| compound | space group | system | method | remark | result | measured |
|---|---|---|---|---|---|---|
| magnesium copper silver iodide (MgCuAgI4) | No. 39 | - | PET-OMat-S (machine-learned potential) | - | bulk modulus 14 GPa | - |
| zirconium niobium nitride (Zr4NbN4) | No. 87 | - | DFT (PBEsol) | - | C33 485.0 GPa; C44 114.2 GPa; Poisson's ratio (Voigt–Reuss–Hill average) 0.256; polycrystalline P-wave velocity 7.572 km s⁻¹; shear sound speed (polycrystalline) 4.338 km s⁻¹; Debye temperature derived from elastic moduli 614.6 K | - |
| thoreaulite (Ta2SnO6) | - | - | r2SCAN meta-GGA | doubtful | me* 1.66 m0 | - |
| Sc8AsPS4 | No. 38 | - | MACE-MPA-0 (machine-learned potential) | - | formation energy from the elements -1.52 eV/atom | - |
| Ga3AlBSb5 | No. 160 | - | HSE06 hybrid DFT | - | formation energy from the elements -0.03 eV/atom | - |
| intermetallic Al2Mo5 | No. 166 | - | r2SCAN meta-GGA | - | mean atomic volume 15.4 A^3/atom | - |
| HfZrTi2O8 | P-42m | - | WC | - | mean atomic volume 10.3 A^3/atom | - |
| zirconium tantalum nitride (Zr3Ta5N6) | No. 12 | - | r2SCAN meta-GGA | - | crystallographic density Dx 12.01 g cm⁻³; nearest-neighbor distance averaged over all atoms 2.189 Å; a 6.259 Å; cell parameter along the b axis 8.917 Å; unit-cell edge length c 6.254 Å; interaxial angle β in the conventional cell 90.68 degrees | - |
| SrCuSF | No. 129 | -1.2% uniaxial strain along [001] | HSE06 hybrid DFT | - | average lateral strain 0.325 % | - |
| 3R-CuAlO2 | - | +3% uniaxial strain along [1-100] | mBJ | doubtful: the result may owe much to the strain of another method's geometry | calculated smallest valence-to-conduction band gap at the same k-point 3.184 eV | - |
| CsMnCl3 | Pm-3m | +1.5% biaxial strain in the (001) plane | DFT (PBEsol) | - | mean atomic volume 25.6 A^3/atom | unstrained CsMnCl3 (R3m): volume 28.11 Å³/atom (diffraction) |
| CoNi2Ga | P4/mmm | -1% biaxial strain in the (001) plane | HSE06 hybrid DFT | without LO-TO splitting | ω_max(Γ) 274 cm-1 | - |
| intermetallic Ni2Au2In5Bi | No. 156 | - | r2SCAN meta-GGA | doubtful | near-Fermi-level density of states (DOS, window half-width ≈ 0.2 eV) 0.466 states/eV per atom | - |
| Ti2Pt3S4Se6 | No. 156 | at 2 GPa | HSE06+D3(BJ) | - | near-Fermi-level density of states (DOS, window half-width ≈ 0.4 eV) 0.175 states/eV per atom | - |
| Sn4Se5S3 | Pm | - | vdW-DF2 | doubtful | directionally averaged hole effective mass (harmonic mean) 1.129 m0 | - |
| yttrium scandium oxide (Y3ScO6) | No. 146 | +0.8% uniaxial strain along [0001] | PET-OMAD-S (machine-learned potential) | - | E_strain 0.381 meV atom⁻¹; uniaxial normal stress (compression negative) 1.224 GPa | - |
| intermetallic PdAu4Ag3 | No. 139 | +2.4% biaxial strain in the (001) plane | PBEsol+DMFT | - | maximum dynamically screened moment of a d shell in the paramagnetic state 0.018 μ_B; instantaneous d-shell moment (maximum over sites) 0.594 μ_B; quasiparticle mass renormalisation 1.006 | - |
| In3AlP2Sb2 | Pm | - | r2SCAN meta-GGA | - | mean atomic volume 28.8 A^3/atom | - |
| intermetallic Pd2AuIn | No. 123 | - | r2SCAN meta-GGA | - | C13 130.3 GPa; C33 206.0 GPa; C44 75.41 GPa; Poisson's ratio (Voigt–Reuss–Hill average) 0.336; polycrystalline P-wave velocity 4.188 km s⁻¹; shear sound speed (polycrystalline) 2.083 km s⁻¹ | - |
| P2O3 | P21/m | - | r2SCAN+D3(BJ) | - | mean atomic volume 14.7 A^3/atom | volume 16.60 Å³/atom (diffraction) |
| intermetallic Nb3Ir2 | No. 123 | - | r2SCAN meta-GGA | - | formation energy from the elements -0.45 eV/atom | - |
| intermetallic LaFeCuAl5 | No. 44 | - | mBEEF | - | near-Fermi-level density of states (DOS, window half-width ≈ 0.2 eV) 0.484 states/eV per atom | - |
| intermetallic TiNi2Al | No. 123 | - | r2SCAN meta-GGA | - | a 2.966 Å; unit-cell edge length c 5.769 Å; crystallographic density Dx 6.292 g cm⁻³; nearest-neighbor distance averaged over all atoms 2.543 Å | TiNi2Al (DO3, Fm-3m): density 6.38 g/cm³ |
| La2Co4GeSb3 | No. 115 | - | r2SCAN meta-GGA | - | calculated Eg 0.00 eV | - |